According to DFT-LDA, the point defect Vac_Ga^× in wurtzite gallium phosphide (P-rich chemical potentials, 36 atoms per supercell, biaxial ε∥ = -1.5% in (0001)) (remark: doubtful: it includes the strain energy of another functional's geometry) has an energy of formation of 3.5 eV.
At the optB86b-vdW level, the point defect Vac_Ga^× (site 3 of 3) in Ga7 Te10 [R32, No. 155] (tellurium-rich, 34 atoms/cell) (remark: doubtful: it includes the strain energy of another functional's geometry) shows an energy of formation of 1.0 eV.
At the PET-OMAD-S (machine-learned potential) level, the point defect Vac_P^× in Ba1 P1 Pt1 [P213, No. 198] (24 atoms per supercell, pure elements as reference) shows an energy of formation of 2.8 eV.
According to r2SCAN meta-GGA, a neutral C-on-N antisite in HfZrCN [P3m1] (36-atom cell) has an average nearest-neighbor outward relaxation at the defect site of -0.003 Å and a max. displacement of host atoms of 0.027 Å.
According to r2SCAN meta-GGA, VCrF6 [R-3] has a formation energy per atom of -3.2 eV/atom.
At the DFT (PBE) level, the point defect Ni_Co (8-fold site) in Co1 Fe1 [C2/m, No. 12] (12.5% Ni substitution) shows an electronic density of states near the Fermi level (within about 0.4 eV) of 0.848 states/eV per atom, a spin polarization near EF of -57.37 %, a net μ_spin per cell of 34.17 μ_B and a highest spin moment of any atom of 2.707 μ_B.
At the DFT (PBE) level, a (001)-oriented surface of NaCl-type strontium oxide (7.7 Å thick layer) shows a calculated energy gap of 2.6 eV. Measurements on bulk SrO (Fm-3m) find a band gap of 5.8 eV.
According to HSE06+D3(BJ), a (11-20)-oriented surface of wurtzite copper(I) chloride [P63mc, No. 186] (7.6 Å thick layer) has a calculated energy gap of 3.1 eV. As measured, bulk CuCl (F-43m) has a band gap of 3.4 eV (4 K).
At the PBE+D3(BJ) level, a (001)-oriented surface of Ge1 Si1 Sn1 [C2/m, No. 12] (10.6 Å thick hydrogen-passivated film) shows an ionisation energy of 4.7 eV.
According to DFT (PBEsol), MgZnCl4 [Pc] has an energy of mixing ΔE_mix (reference states: ZnCl2 and MgCl2, both in space group Pna21) of 1.099 meV atom⁻¹.
According to DFT (PBE), the point defect As_Sn (site 1 of 2) in Ag11 Cu1 Sn4 [Fmm2, No. 42] (1 in every 8 substituted) has a unit-cell parameter a of 9.549 Å, a unit-cell parameter b of 12.00 Å, a unit-cell parameter c of 10.57 Å, a ⟨d⟩ from the doped site to its 12 NNs of 2.978 Å and a change in average atomic volume of -0.785 %.
According to MACE-MPA-0 (machine-learned potential), the point defect As_Se in S3 Se1 W2 [P3m1, No. 156] (1 in every 4 substituted) (remark: doubtful: it includes the strain energy of another functional's geometry) has a ΔE_sub of 1.0 eV.
At the PBE+D3(BJ) level, the (110) surface of Li2O [Fm-3m] (4.9 Å film) shows an EA of 1.5 eV.
According to r2SCAN meta-GGA, aluminum tantalate [Cmc21, No. 36] has a formation energy per atom of -3.0 eV/atom.
According to r2SCAN meta-GGA, the point defect I_S (next to 2 Cd and 2 Zn) in Cd2 S3 Zn1 [Imm2, No. 44] (1 in every 15 substituted) has a unit-cell parameter a of 4.091 Å, a unit-cell parameter b of 12.26 Å, a unit-cell parameter c of 5.815 Å, a ⟨d⟩ from the doped site to its 4 NNs of 2.934 Å and a change in average atomic volume of 4.398 %.
At the r2SCAN meta-GGA level, the (10-10) surface of CoPd [P-3m1] (6.8 Å film) shows a net magnetization of 1.1 μ_B/atom.